According to PBEsol, AlB4P4Sb (space group I-4, No. 82) has a ΔE_f of -0.20 eV per atom. According to HSE06, LaCaAuAg (space group F-43m, No. 216) has a ΔE_f of -0.55 eV per atom. At the BEEF-vdW level, Ba3SrTaNbO9 (space group P3m1, No. 156) shows a ΔE_f of -3.05 eV per atom. At the PET-OMAD-S (machine-learned potential) level, Ta3MoSi2 (space group Cmmm, No. 65) shows a ΔE_f of -0.27 eV per atom. At the r2SCAN+rVV10 level, ordered Ga0.625Al0.375As (space group R3m, No. 160) (remark: doubtful: it includes the strain energy of another functional's geometry) shows a ΔE_f of -0.50 eV per atom. At the r2SCAN+SOC level, Sr2PtCu3 (space group R-3m, No. 166) shows a ΔE_f of -0.23 eV per atom. At the vdW-DF-cx level, CaLaNi (space group Cmcm) shows a ΔE_f of -0.15 eV per atom. At the SOGGA level, tetragonal perovskite barium titanate shows a ΔE_f of -3.21 eV per atom. Experimentally, BaTiO3 (P4mm) has a formation enthalpy of -1660 kJ/mol (298 K, Barin's thermochemical tables). According to LDA, CeCuOS (space group P4/nmm, No. 129) (remark: doubtful: it includes the strain energy of another functional's geometry) has a ΔE_f of -2.14 eV per atom. At the PBEsol level, CaMgS2O8 (space group R-3, No. 148) shows a ΔE_f of -2.11 eV per atom. At the SCAN+rVV10 level, Ga4GeO4 (space group I-4) shows a ΔE_f of -1.35 eV per atom. According to HSE06, Tl2KGaF6 (space group Fm-3m) has a ΔE_f of -2.48 eV per atom. At the PBEsol level, PdLiIn2 (space group Fm-3m, No. 225) shows a ΔE_f of -0.49 eV per atom. At the OFR2 level, NiAg3 (space group P4/mmm, No. 123) shows a ΔE_f of 0.15 eV per atom. According to rVV10, PdAlO2 (space group R-3m) has a ΔE_f of -2.20 eV per atom. At the PBEsol level, TiCuAl2 (space group P4mm, No. 99) shows a ΔE_f of -0.20 eV per atom. According to MS2, rhombohedral potassium niobate has a ΔE_f of -2.70 eV per atom. As measured, KNbO3 (orthorhombic perovskite, Amm2) has a formation enthalpy of -1336 kJ/mol, or -2.769 eV/atom (powder, 298 K, oxide melt solution calorimetry with thermochemical cycle). According to PBEsol, Cd2Sc2O5 (space group R3m, No. 160) has a ΔE_f of -2.37 eV per atom. According to r2SCAN, RbLuIn2I6 (space group R3) has a ΔE_f of -1.30 eV per atom. At the r2SCAN level, Sc3AgAl2 (space group P4/mmm, No. 123) shows a ΔE_f of -0.42 eV per atom. According to r2SCAN, Ta2V2CN (space group Pm, No. 6) has a ΔE_f of -0.79 eV per atom. At the LAK level, ScSi2NbO8 (space group I-4m2, No. 119) (remark: doubtful: it includes the strain energy of another functional's geometry) shows a ΔE_f of -3.17 eV per atom. At the RPA@r2SCAN level, Na2SnF6 (space group P-31m) shows a ΔE_f of -2.89 eV per atom. According to rev-vdW-DF2, TaNS (space group R-3m, No. 166) has a ΔE_f of -1.20 eV per atom.